crystal	symmetry	case	theory	result	measured
tetragonal O6 Pb2 Ru1 Ti1	P4/mmm	-	MACE-MPA-0 (machine-learned potential)	lowest optical phonon at the zone centre (negative if imaginary) -90.20 cm⁻¹	-
orthorhombic CoSi (cobalt monosilicide)	Pmmn	-	PET-OMat-S (machine-learned potential)	lowest optical phonon at the zone centre (negative if imaginary) 161.9 cm⁻¹	-
wurtzite InP	P63mc	+4.5% uniaxial strain along [0001]	GFN1-xTB (tight binding)	lowest optical phonon at the zone centre (negative if imaginary) 51.19 cm⁻¹	-
CdZnTe2	P3m1	-	DFT (PBEsol)	lowest optical phonon at the zone centre (negative if imaginary) 34.28 cm⁻¹	-
SrHfSb2Te2	P4mm	-2.25% biaxial strain in the (100) plane, other dimensions held	DFT (PBEsol)	lowest optical phonon at the zone centre (negative if imaginary) 51.57 cm⁻¹	-
MoTe$_2$ (molybdenum ditelluride)	-	atomically thin sheet	SevenNet-0+D3(BJ) (machine-learned potential)	lowest optical phonon at the zone centre (negative if imaginary) 81.55 cm⁻¹	-
IrPt3Ge2Si2	Pm	-	MACE-MPA-0 (machine-learned potential)	lowest optical phonon at the zone centre (negative if imaginary) 42.97 cm⁻¹	-
trigonal Cd2 Hg1 S2 Se1	P3m1	(0001) biaxial strain, ε = +0.8%	DFT (r2SCAN)	lowest optical phonon at the zone centre (negative if imaginary) 23.34 cm⁻¹	-
NiWMoAl	F-43m	-	EAM (force field)	lowest optical phonon at the zone centre (negative if imaginary) 157.8 cm⁻¹	-
ReSeTe	-	sheet	DFT (PBEsol)	lowest optical phonon at the zone centre (negative if imaginary) 133.6 cm⁻¹	-
cubic Mg4 Sc1 Y3	Im$\bar{3}$m	-	PET-OMat-S (machine-learned potential)	lowest optical phonon at the zone centre (negative if imaginary) 51.24 cm⁻¹	-
alpha-titanium	-	-	DFT (PBEsol)	lowest optical phonon at the zone centre (negative if imaginary) 123.0 cm⁻¹	-
TiNb2TaC4	P2/m	+1.2% uniaxial strain along [010]	DFT (r2SCAN)	lowest optical phonon at the zone centre (negative if imaginary) 116.8 cm⁻¹	-
BN	F-43m	-1.2% uniaxial strain along [110]	DFT (r2SCAN)	lowest optical phonon at the zone centre (negative if imaginary) 1040 cm⁻¹; mean electronic relative permittivity 4.449	unstrained BN (F-43m): electronic permittivity 4.46
α-HScO2	Pnma	-	DFT (PBEsol)	lowest optical phonon at the zone centre (negative if imaginary) 104.5 cm⁻¹; mean electronic relative permittivity 4.046; long-wavelength refractive index (mean over directions) 2.011	-
trigonal Cu5 Pt1	P$\bar{3}$m1	-	MACE-MPA-0 (machine-learned potential)	lowest optical phonon at the zone centre (negative if imaginary) 47.46 cm⁻¹	-
tiemannite (mercury selenide)	-	(001) biaxial strain, ε = -0.75%	DFT (r2SCAN)	lowest optical phonon at the zone centre (negative if imaginary) 115.3 cm⁻¹	-
cubic strontium titanate	Pm$\bar{3}$m	uniaxial [001] strain of +3%	DFT (PBE)	lowest optical phonon at the zone centre (negative if imaginary) -238.0 cm⁻¹	-
SnSiC2	P63mc	-	DFT (PBE)	lowest optical phonon at the zone centre (negative if imaginary) 83.76 cm⁻¹; mean electronic relative permittivity 8.421	-
CoPtNi6Si4	Pm	-	MACE-MPA-0 (machine-learned potential)	lowest optical phonon at the zone centre (negative if imaginary) 80.31 cm⁻¹	-
anatase titanium dioxide	I4$_1$/amd	-	GFN1-xTB (tight binding)	lowest optical phonon at the zone centre (negative if imaginary) -77.96 cm⁻¹	-
hexagonal Ge1 Pd3 Ru3 Si2	P$\bar{6}$	-	MACE-MPA-0 (machine-learned potential)	lowest optical phonon at the zone centre (negative if imaginary) 75.72 cm⁻¹	-
rhombohedral Co3 Ir1 Si4	R3	-	DFT (PBE)	lowest optical phonon at the zone centre (negative if imaginary) 134.9 cm⁻¹	-
tetragonal Ba1 Ca1 O6 Ti2	P4mm	-	SevenNet-0+D3(BJ) (machine-learned potential)	lowest optical phonon at the zone centre (negative if imaginary) -86.78 cm⁻¹	-